Computed values

tungstia (P4/nmm)
functional: r²SCAN
mean atomic volume: 14 Å³/atom
lab value: volume 13.83 Å³/atom (diffraction)

potassium yttrium tetrafluoride (R-3m), (11-20) face, 5.9 Å film
functional: GGA-PBEsol
avg. NN distance rNN: 2.238 angstrom
slab thickness between the outermost nuclei: 5.261 angstrom
closest atom–atom distance: 2.088 angstrom

argentic oxide (I4_1/a), (001) face, 11.5 Å film
functional: LAK
remark: doubtful: it includes the strain energy of another functional's geometry
surface energy γ: 0.9 J m-2

nickel tungsten oxide (P2/c), (001) face, 7.4 Å film
functional: revPBE
total magnetic moment per atom: 0.3 μB per atom

CsRbAgSbCl6 (F-43m), As substituting for Sb, 1 in 4
functional: r²SCAN
unit-cell parameter a: 10.59 angstrom
relative change in volume per atom: -1.794 %

AsP3Nb4O16 (P1)
functional: GGA-PBEsol
remark: doubtful
conduction-band effective mass: 0.99 mₑ

NiAu (C2/m), (001) face, 4.3 Å film
functional: GGA-PBEsol
calculated E_gap: 0.0 eV

MgLuYAl (F-43m), (110) face, 10.2 Å film
functional: GGA-PBEsol
work function φ: 3.9 eV

Al3PAs2 (P3m1), Va_As^× defect (site 2 of 2), 54-atom cell
functional: GGA-PBE
remark: doubtful: the moment doesn't fit the electron count, so bands are partly filled on this k-mesh
total spin moment ms of the cell: 0.750 μB
maximum local spin moment: 0.050 μB

YSc (P-6m2)
functional: GGA-PBEsol
density of states within about 0.2 eV of the Fermi energy: 1.960 states/eV per atom
average vF: 2.359 10⁵ m/s

alpha-germanium(II) telluride (R3m), (11-20) face, 8.3 Å film
functional: GGA-PBEsol
ionization potential: 4.6 eV

GST-124 (R3m), Al_Ge defect, 1 in 4
functional: SCAN
remark: doubtful: it includes the strain energy of another functional's geometry
substitution energy: -0.4 eV

pyrite-type osmium(IV) sulfide (Pa-3), (001) face, 5.7 Å film
functional: GGA-PBE
avg. NN distance rNN: 2.284 angstrom
slab thickness between the outermost nuclei: 4.120 angstrom
closest atom–atom distance: 2.268 angstrom

CdBiS2Cl (Pnma), (001) face, 18.8 Å film
functional: GGA-PBEsol
avg. NN distance rNN: 2.571 angstrom
slab thickness between the outermost nuclei: 17.32 angstrom
closest atom–atom distance: 2.459 angstrom

Ta3WN4 (P-6m2), Va_Ta^× defect (site 1 of 2), 32-atom cell
functional: r²SCAN
average displacement of first-nearest-neighbor atoms away from the defect site: 0.064 angstrom
maximum host-atom displacement: 0.105 angstrom

BaCaF2Cl2 (P4mm), S_F defect, 1 in 8
functional: LDA
unit-cell parameter a: 4.221 angstrom
c-axis lattice parameter: 6.804 angstrom
mean dopant–neighbour distance over the 10 closest atoms: 3.017 angstrom
relative change in volume per atom: 7.278 %